First-principles data

Crystal, Space group, Case, Functional, Result, expt.
CuK4O2Br2, "Ibam, no. 72", -, DFT-r2SCAN, crystal density 2.83 g cm⁻³; energy relative to the most stable decomposition products 71 meV per atom; cohesion energy 3.22 eV atom⁻¹, -
Ta2Ba3RaO9, "P-3m1, no. 164", -, DFT-HSE06, computed energy band gap 4.67 eV, -
ZnSrSbH, "P3m1, no. 156", -, DFT-r2SCAN, crystal density 5.36 g cm⁻³; cohesion energy 2.79 eV atom⁻¹, -
BeF2, "I213, no. 199", -, DFT-HSE06, computed minimum direct band gap 10.59 eV, -
Ra4GaTe5, C2/m, -, DFT-r2SCAN, average volume per atom 46.0 Å^3/atom, -
CrMnY2O6, "P21/c, no. 14", -, r2SCAN+U, computed minimum direct band gap 1.35 eV, -
ZnCN2, "I-4m2, no. 119", -, r2SCAN+rVV10, shear modulus μ 17 GPa; E-modulus 48 GPa, -
CePd3Ga2, P6/mmm, -, DFT-PBE, crystal density 8.99 g cm⁻³; energy relative to the most stable decomposition products 42 meV per atom; cohesion energy 4.18 eV atom⁻¹; total density of states (TDOS) at E_F 1.93 per eV per atom, -
GaAsO3, "P-1, no. 2", -, r2SCAN+rVV10, average volume per atom 15.1 Å^3/atom, -
SiPH6I, "Cm, no. 8", -, DFT-HSE06, computed minimum direct band gap 5.48 eV, -
ThBa3Po2O9, "P-3m1, no. 164", -, DFT-HSE06, average volume per atom 17.9 Å^3/atom, -
VNi2KSe4, "Pma2, no. 28", -, DFT-r2SCAN, maximum local magnetic moment 0.83 μ_B; magnetization 0.00 T; absolute spin polarisation at the Fermi level 0.0 %, -
NbOI3, "C2, no. 5", -, DD-r2SCANH with spin-orbit coupling, computed energy band gap 1.73 eV, -
Bi2O2(TeO3), P21, -, r2SCAN+D3, net spin moment 0.00 μB per atom, -
Mo2O3, R-3c, -, r2SCAN+U+rVV10, maximum local magnetic moment 1.68 μ_B; magnetization 0.00 T, -
RuPI, "P213, no. 198", -, DFT-HSE06, computed minimum direct band gap 1.40 eV, -
AgFe2GaTe4, I-42m, -, r2SCAN+rVV10, crystal density 5.77 g cm⁻³; energy relative to the most stable decomposition products 86 meV per atom; cohesion energy 3.37 eV atom⁻¹, -
Mg3SiS4Br2, "P21, no. 4", compare: mixture, BEEF-vdW, formation energy calculated with the BEEF-vdW functional -1.256 eV atom⁻¹; formation energy uncertainty from the BEEF-vdW ensemble 0.155 eV atom⁻¹; ensemble spread of the energy of decomposition into competing phases 11 meV per atom; proportion of ensemble members predicting it to be more stable than the competing-phase mixture 0.0 %, -
Mn6RbAs7O24, "P21/m, no. 11", -, r2SCAN+U, crystal density 4.39 g cm⁻³; energy relative to the most stable decomposition products -10 meV per atom, -
double perovskite NbInBa2O6, -, -, DFT-HSE06, computed minimum direct band gap 5.25 eV; crystal density 6.76 g cm⁻³, -
C2N4S2, "C2/m, no. 12", -, r2SCAN+D4, crystal density 1.89 g cm⁻³, -
CsZn2BO3Cl2, "R32, no. 155", -, r2SCAN+rVV10, average volume per atom 22.7 Å^3/atom, -
Cu2Co3La, "P6/mmm, no. 191", "double counting: fixed, kelvin: 600", "PBEsol+DMFT at 600 K with a fixed double counting, paramagnetic", PM-state E_gap (DMFT) 0.0 eV; mass enhancement m*/m from DFT+DMFT 2.8; γ_DMFT per f.u. 112.3 mJ/(mol K²); largest screened local moment along one axis from paramagnetic DMFT 0.9 μ_B; maximum root-mean-square z component of the instantaneous local moment in DMFT 1.62 μ_B, -
WTl2O4, "I4/mmm, no. 139", -, DFT-HSE06, computed energy band gap 1.11 eV, -
K2ThCl6, I4/m, -, DFT-HSE06, computed energy band gap 6.56 eV, -
AlYGe, "Pnma, no. 62", -, DFT-r2SCAN, net spin moment 0.00 μB per atom, -
Na2HgS2, I4/mmm, -, r2SCAN+rVV10, crystal density 4.08 g cm⁻³; energy relative to the most stable decomposition products 25 meV per atom; cohesion energy 2.73 eV atom⁻¹, -
In2ZnLiP3, "I-4m2, no. 119", -, DFT-HSE06, computed energy band gap 1.57 eV, -
cubic perovskite SnRbI3, -, -, r2SCAN+rVV10, average volume per atom 46.3 Å^3/atom, SnRbI3 (Pnma): volume = 41.84 Å³/atom (diffraction)
Fe4Ti3Ge4, "Immm, no. 71", "double counting: fixed, kelvin: 600", PBEsol+DMFT at 600 K with a fixed double counting, "DMFT magnetic-ion character of the band-edge states (lesser of the two edge values, 0 if there is no gap or a broad band defines it) 0.0 %", -
YRb3Cl6, "P21/c, no. 14", -, DFT-HSE06, computed energy band gap 6.55 eV, -
Cu7O4, "R-3m, no. 166", -, DFT-r2SCAN, average volume per atom 13.4 Å^3/atom, -